Calculated properties

[PET-OMat-S (machine-learned potential)] ordered Ga0.5Al0.5P (space group P-4m2): V/N = 20.9 Å3/atom
[WC] B2 LuAu, (001) biaxial strain, ε = +3%: V/N = 21.7 Å3/atom; vs observed: unstrained LuAu (Pm-3m): volume = 21.35 Å³/atom (diffraction)
[PBEsol] YScAl2O6 (space group P21/c): V/N = 11.3 Å3/atom
[PBEsol+D3(BJ)] AlB3N4 (space group P-43m): V/N = 6.9 Å3/atom
[optB88-vdW] WMoS4 (space group Pm): V/N = 18.7 Å3/atom
[rigid-ion Morse (force field)] Ba2ZrTiO6 (space group P4mm), -1% uniaxial strain along [100]: V/N = 13.7 Å3/atom
[SevenNet-l3i5 (machine-learned potential)] Ge7C (space group P-43m), (001) biaxial strain, ε = +1.5%: V/N = 21.2 Å3/atom
[PET-OMat-S (machine-learned potential)] InGaAl4Sb6 (space group P3m1), (0001) biaxial strain, ε = +1.6%: V/N = 31.9 Å3/atom
[r2SCAN] Sr2ZrTiO6 (space group Pmm2), at 4 GPa: V/N = 13.0 Å3/atom
[PBEsol] antiperovskite Ti3InC: V/N = 14.8 Å3/atom
[PBE] PbHfO2S (space group Pmm2), at a pressure of 4 GPa: V/N = 17.1 Å3/atom
[PBEsol] ordered Ge0.125Si0.875 (space group R3m), -3% axial strain in the [0001] direction: V/N = 20.0 Å3/atom
[EAM (force field)] anyuiite (AuPb2) (remark: doubtful: it relaxed to a cell whose proportions differ from the given one's by over 8%): V/N = 26.3 Å3/atom; vs observed: volume = 25.13 Å³/atom (diffraction)
[PBEsol] bismuth-II: V/N = 32.7 Å3/atom; vs observed: Bi (R-3m): volume = 35.07 Å³/atom (78 K, diffraction)
[PBEsol] LuIn3 (space group Pm-3m): V/N = 23.2 Å3/atom; vs observed: volume = 23.59 Å³/atom (diffraction)
[PBEsol] Mg3ZnSi2O8 (space group Pmc21): V/N = 10.4 Å3/atom
[r²SCAN+D3(BJ)] LiAlS2 (space group P3m1): V/N = 19.4 Å3/atom
[SevenNet-0 (machine-learned potential)] Y2TaNbO8 (space group P2): V/N = 12.7 Å3/atom
[BLYP] SnGe7Si4 (space group P3m1), (0001) biaxial strain, ε = +3%: V/N = 26.5 Å3/atom
[PET-OMAD-S (machine-learned potential)] PtCu3Al8 (space group C222), (100) biaxial strain, ε = -2%: V/N = 14.6 Å3/atom
[PBEsol] ordered Ca0.5Sr0.5O2 (space group I422), +1.5% axial strain in the [001] direction: V/N = 12.5 Å3/atom
[PBE] alpha-cesium chloride: V/N = 37.0 Å3/atom; vs observed: volume = 35.04 Å³/atom (diffraction)
[PET-OMat-S (machine-learned potential)] β-copper(I) chloride: V/N = 19.7 Å3/atom; vs observed: volume = 21.25 Å³/atom (diffraction)
[PBEsol] Si2GeO6 (space group C222), (001) biaxial strain, ε = +0.8%: V/N = 14.7 Å3/atom
[PBEsol] tantalum pentoxide (space group Cmmm), (100) biaxial strain, ε = -1%: V/N = 13.6 Å3/atom; vs observed: unstrained Ta2O5 (Pmmm): volume = 12.73 Å³/atom (diffraction)
[PET-MAD-S 1.6 (machine-learned potential)] Sb (space group Im-3m): V/N = 26.8 Å3/atom; vs observed: Sb (R-3m): volume = 30.20 Å³/atom (diffraction)
[MACE-MPA-0+D3(BJ) (machine-learned potential)] In4TeSe2S (space group R3m), (0001) biaxial strain, ε = -0.75%: V/N = 30.1 Å3/atom
[SevenNet-l3i5+D3(BJ) (machine-learned potential)] GaNO4 (space group I-4): V/N = 11.1 Å3/atom
[PBEsol] Al3PAs2 (space group Cc): V/N = 22.1 Å3/atom
[PBEsol] Zn3TeO6 (space group R3), -2.4% biaxial strain in the (0001) plane: V/N = 10.5 Å3/atom; vs observed: unstrained Zn3TeO6 (C2/c): volume = 11.32 Å³/atom (293 K, diffraction)
[PBEsol] GST124 (space group I-4m2): V/N = 30.7 Å3/atom
[PBEsol] ordered In0.5Ga0.5P (space group Amm2): V/N = 22.6 Å3/atom